| Crystal | Symmetry | System | Functional | Remark | Result | measured |
|---|---|---|---|---|---|---|
| Ta3VN4O4 | Cm | - | DFT (PBEsol) | doubtful | hole mass (harmonic mean over directions) 1.491 m_e | - |
| LiBiSeTe | Pmn21 | +3% uniaxial strain along [001] | DFT (PBEsol) | - | lattice constant a 4.403 Å; lattice constant b 11.56 Å; lattice constant c 4.299 Å; density 6.412 g/cm³; mean distance to the nearest neighbour 2.693 Å; shortest distance from Bi to its first shell of neighbours 2.771 Å | - |
| Pt2S2Se4Ti | - | two-dimensional crystal, +2% uniaxial strain along a shortest lattice vector, other dimensions held | GFN1-xTB (tight binding) | - | hole mass (harmonic mean over directions) 1.000 m_e; energy relative to the unstrained cell 1.871 meV/atom; uniaxial stress, positive in tension 0.836 N/m | - |
| BaHfO7Sn2 | Imma | - | PET-OMat-S (machine-learned potential) | - | lowest optical phonon at the zone centre (negative if imaginary) -183.4 cm⁻¹ | - |
| ordered Ag2Sb0.25As0.75 | Amm2 | - | MACE-MPA-0 (machine-learned potential) | - | volume 19.9 Å³/atom | - |
| rock-salt InN | Fm-3m | at 6 GPa | TPSS | without LO-TO splitting | highest zone-center phonon 320 cm-1 | InN (F-43m): highest zone-centre phonon = 457 cm⁻¹ (film, Raman scattering) |
| ordered GeSe0.5Te0.5 | Pmn21 | - | DFT-LDA | - | hole mass (harmonic mean over directions) 0.255 m_e | - |
| Pt2RuTe6 | C2/m | - | DFT (PBE) | - | density of states within about 0.2 eV of the Fermi level 0.453 states/eV per atom | - |
| ordered Al1.5Ga0.5O3 | R-3 | R-3 order with 29% unlike pairs | HSE06@PBE | - | calculated band gap 6.70 eV | Al1.5Ga0.5O3 (alloy, R-3c): band gap = 7.88 eV (film, XPS energy-loss onset) |
| rhombohedral Sb | R-3m | - | r2SCAN meta-GGA | - | volume 31.5 Å³/atom | volume = 30.14 Å³/atom (diffraction) |
| rock-salt TaC | Fm-3m | - | revPBE | - | density of states within about 0.2 eV of the Fermi level 0.323 states/eV per atom; mean Fermi velocity 9.453 10⁵ m/s | - |
| FeCoPdCu | Pmmm | -3% biaxial strain in the (001) plane | DFT (PBE) | - | magnetic moment 1.21 μB/atom | - |
| SnSi2C3 | Imm2 | - | PET-MAD-S 1.6 (machine-learned potential) | - | volume 12.1 Å³/atom | - |
| Bi2FeO6Ru | R3 | - | DFT (PBE) | - | density of states within about 0.2 eV of the Fermi level 0.651 states/eV per atom; spin polarisation near the Fermi level 1.71 %; largest spin moment on one atom 3.480 μB | - |
| ordered Sn0.125Ge0.875S0.25Se0.75 | Pm | - | rev-vdW-DF2 | - | shortest distance from Sn to its first shell of neighbours 2.676 Å; longest distance from Sn to its first shell of neighbours 2.767 Å | - |
| ordered PbS0.2Se0.4Te0.4 | R3m | - | HSE06 hybrid DFT | - | calculated smallest direct gap 0.840 eV | - |
| Ca2LaLiO12Ti4 | I4/mmm | - | PBE+U | - | calculated band gap 2.41 eV | - |
| TiMoCu4 | F-43m | - | DFT (PBEsol) | - | density 8.629 g/cm³; mean distance to the nearest neighbour 2.519 Å; lattice constant a 6.741 Å; mean distance from the Cu site to its 6 nearest neighbours 2.383 Å | - |
| cubic perovskite strontium stannate | - | -1% uniaxial strain along [001] | rigid-ion Morse (force field) | - | volume 13.4 Å³/atom | unstrained SrSnO3 (Pnma): volume = 13.13 Å³/atom (diffraction) |
| AlBN2 | P-4m2 | +1% biaxial strain in the (100) plane | GW (G0W0 from PBE) | - | calculated smallest direct gap 4.396 eV | - |
| CN3Ti4 | Cmmm | - | MACE-MPA-0 (machine-learned potential) | - | formation energy -1.59 eV/atom | - |
| Mo6CaS8 | R-3 | -0.8% uniaxial strain along [0001] | DFT (PBEsol) | doubtful | density of states within about 0.4 eV of the Fermi level 0.456 states/eV per atom | - |
| ordered PbSe0.25S0.75 | Pm-3m | - | r2SCAN meta-GGA | doubtful: it includes the strain energy of another functional's geometry | formation energy -0.66 eV/atom | - |
| Al2Ti | Cmmm | -3.6% biaxial strain in the (001) plane | DFT (PBE) | - | lattice constant a 3.792 Å; lattice constant b 11.72 Å; lattice constant c 4.112 Å; density 3.702 g/cm³; mean distance to the nearest neighbour 2.665 Å; shortest distance from Ti to its first shell of neighbours 2.649 Å | Al2Ti (Cmmm): a = 3.959, b = 12.094, c = 4.032 Å (diffraction, on the paper's own axes); unstrained Al2Ti (I41/amd): density = 3.512 g/cm³ (X-ray density) |
| ordered In0.75Al0.25P | P-43m | +1.2% biaxial strain in the (001) plane | r2SCAN meta-GGA | - | lowest optical phonon at the zone centre (negative if imaginary) 70.98 cm⁻¹; mean electronic relative permittivity 8.996 | - |
| CCrNTi | Pmmm | - | DFT (PBE) | - | volume 9.4 Å³/atom | - |
| Mg2PbSeTe2 | Imm2 | +1% uniaxial strain along [010] | SCAN | - | volume 35.1 Å³/atom | - |
| gallium(II) sulfide (GaS) | Fm-3m | - | PBE+D3(BJ) | - | density 4.802 g/cm³; mean distance to the nearest neighbour 2.601 Å; lattice constant a 5.202 Å; shortest distance from Ga to another atom 2.601 Å | GaS (hexagonal, P63/mmc): density = 3.75 g/cm³ |
| Ag3Sn | Pm-3m | - | DFT (PBEsol) | - | formation energy -0.03 eV/atom | Ag3Sn (Pmmn): formation enthalpy = -18.76 kJ/mol (298.15 K, solid-state EMF at 327-427 K) |
| ordered Sn0.1Si0.4Ge0.5 | R3m | - | DFT (PBE) | - | volume 23.5 Å³/atom | - |
| ordered PbSnS1.2Te0.8 | Cm | +1.2% biaxial strain in the (100) plane | DFT (PBEsol) | - | energy relative to the unstrained cell 2.555 meV/atom; mean in-plane stress, positive in tension 1.212 GPa | - |
| rock-salt NaBr | Fm-3m | -3.6% biaxial strain in the (001) plane, other dimensions held | PBE+D3(BJ) | - | hole mass (harmonic mean over directions) 0.898 m_e; energy relative to the unstrained cell 14.61 meV/atom; mean in-plane stress, positive in tension -2.831 GPa | - |